Calculated properties

Within GGA-PBEsol, dolomite (CaMgC2O6) (at 8 GPa) is found to have a lowest optical phonon at the zone centre (negative if imaginary) of 129.3 cm⁻¹.
Within GGA-PBE, ordered Cd0.5Hg0.5Se (P3m1, no. 156) is found to have a volume of 30.2 Å³ per atom.
cubic ZrN (-0.75% biaxial strain in the (001) plane) was studied in GGA-PBE, where its density of states within about 0.2 eV of the Fermi level equals 0.333 states/eV per atom, its mean Fermi velocity equals 10.14 10⁵ m/s, its Drude plasma energy (mean over directions) equals 8.771 eV, its Drude plasma energy (in the basal plane) equals 8.800 eV, its Drude plasma energy (along c) equals 8.712 eV and its resistivity times mean free path, ρλ (mean over directions) equals 6.671 10⁻¹⁶ Ω m². When ZrN (Fm-3m) is measured, the plasma energy is 7.35 eV (film, 295 K, Drude-Lorentz fit to published optical spectra) and the plasma energy is 8.08 eV (film, Drude-Lorentz fit to a published dielectric function).
In2NAs (P-4m2, no. 115) was studied in GGA-PBE, where its calculated band gap equals 0.00 eV.
Ta3InC (Pm-3m, no. 221) was studied in DFT-LDA, where its formation energy equals -0.07 eV per atom.
Within TPSS, 3R-AgInO2 is found to have a volume of 15.1 Å³ per atom. Experimentally, it has a volume of 14.63 Å³/atom (diffraction).
Within r²SCAN, MoH2 (I4/mmm, no. 139) (on the lattice of TiH2) is found to have a resistivity from phonons at 300 K (in the basal plane) of 26.16 μΩ cm, a resistivity from phonons at 300 K (along c) of 30.45 μΩ cm, an electron-phonon coupling constant λ of 1.137 and an electrons' mean free path at 300 K of 2.326 nm.
Within GGA-PBEsol, MgGeN2 (I-42d) is found to have a static dielectric constant of 9.3.
LiBaF3 (Pm-3m) (+3% uniaxial strain along [001]) was studied in GGA-PBEsol, where its lowest optical phonon at the zone centre (negative if imaginary) equals 106.4 cm⁻¹, its mean lattice thermal conductivity at 300 K equals 2.188 W/(m K), its lattice thermal conductivity across the c axis at 300 K equals 2.255 W/(m K), its lattice thermal conductivity along the c axis at 300 K equals 2.053 W/(m K) and its mean lattice thermal conductivity at 300 K with a single isotope of each element equals 2.196 W/(m K).
YLuV2O8 (I-4m2, no. 119) was studied in DFT-LDA, where its mean electron effective mass equals 1.02 electron masses.
Within r²SCAN+SOC, cubic BP is found to have a hole mass (harmonic mean over directions) of 0.267 m_e.
Within GGA-PBEsol, fluorite-type NbH2 (Fm-3m) (+2.4% uniaxial strain along [001]) is found to have a density of states within about 0.2 eV of the Fermi level of 0.330 states/eV per atom, a mean Fermi velocity of 5.439 10⁵ m/s, a Drude plasma energy (mean over directions) of 5.981 eV, a Drude plasma energy (in the basal plane) of 5.829 eV, a Drude plasma energy (along c) of 6.273 eV and a resistivity times mean free path, ρλ (mean over directions) of 8.122 10⁻¹⁶ Ω m².
CdSO4 (I-4) was studied in PET-OMAD-S (machine-learned potential), where its volume equals 17.8 Å³ per atom. In the lab, CdSO4 (Pmn21) shows a volume of 12.12 Å³/atom (diffraction).
CdZn2Se3 (I-4m2) was studied in GGA-PBEsol, where its bulk modulus equals 60 GPa.
Zr2HfN3 (P-3m1, no. 164) was studied in r²SCAN (remark: without LO-TO splitting), where its highest zone-center phonon frequency equals 518 cm⁻¹.
Within AM05, InBPSb (P3m1, no. 156) is found to have a volume of 21.5 Å³ per atom.
Within HSE, CaCd2P2 (P-3m1, no. 164) is found to have a calculated band gap of 1.81 eV. In experiments on it, the band gap is 1.58 eV (powder, photoluminescence).
Within AM05, TaNb2 (Fd-3m, no. 227) is found to have a volume of 18.1 Å³ per atom.
W2CoB2 (Immm, no. 71) was studied in DFT-LDA, where its calculated band gap equals 0.00 eV.
B2 PdCu (Pm-3m, no. 221) (at 10 GPa) was studied in GGA-PBE, where its volume equals 13.0 Å³ per atom. As measured, PdCu (Pm-3m) at ambient pressure has a volume of 13.34 Å³/atom (diffraction).
ordered W0.5Mo2.5Pt (P-4m2, no. 115) was studied in GGA-PBEsol, where its volume equals 15.3 Å³ per atom.
Within GGA-PBEsol, cubic Laves phase Rh2La is found to have a volume of 18.1 Å³ per atom. When it is measured, the volume is 18.63 Å³/atom (diffraction).
ZrHfC2 (P-6m2) was studied in r²SCAN, where its formation energy equals -0.89 eV per atom.
Within r²SCAN+D4, wurtzite AlN (P63mc) (+2.4% biaxial strain in the (0001) plane) is found to have an energy relative to the unstrained cell of 17.07 meV/atom and a mean in-plane stress, positive in tension of 10.83 GPa.
rock-salt TaC (+1.6% biaxial strain in the (001) plane, other dimensions held) was studied in r²SCAN, where its lowest optical phonon at the zone centre (negative if imaginary) equals 486.4 cm⁻¹.
Within DFT-LDA, CdTe (+1% biaxial strain in the (001) plane) is found to have an energy relative to the unstrained cell of 0.894 meV/atom and a mean in-plane stress, positive in tension of 0.438 GPa.
ScAlN2 (P3m1) (+1.2% biaxial strain in the (0001) plane) was studied in GGA-PBEsol, where its energy relative to the unstrained cell equals 1.884 meV/atom and its mean in-plane stress, positive in tension equals 2.007 GPa.
NaSbF6 (Fm-3m) (-1.5% uniaxial strain along [111]) was studied in HSE06@PBE, where its calculated smallest direct gap equals 7.710 eV.
Within GGA-PBE, cadmoselite (CdSe) is found to have a volume of 29.9 Å³ per atom. In the lab, it shows a volume of 28.05 Å³/atom (diffraction).
Within GW (G₀W₀@PBE), ScYAlN3 (P3m1, no. 156) is found to have a calculated smallest direct gap of 2.309 eV.
ZnGeN2 (R-3m, no. 166) (-3.6% biaxial strain in the (0001) plane, other dimensions held) was studied in GGA-PBEsol, where its energy relative to the unstrained cell equals 48.91 meV/atom and its mean in-plane stress, positive in tension equals -24.63 GPa.
ZrB2 (P6/mmm, no. 191) (on the lattice of TaB2) was studied in GGA-PBEsol, where its resistivity times mean free path, ρλ (along c) equals 26.25 10⁻¹⁶ Ω m².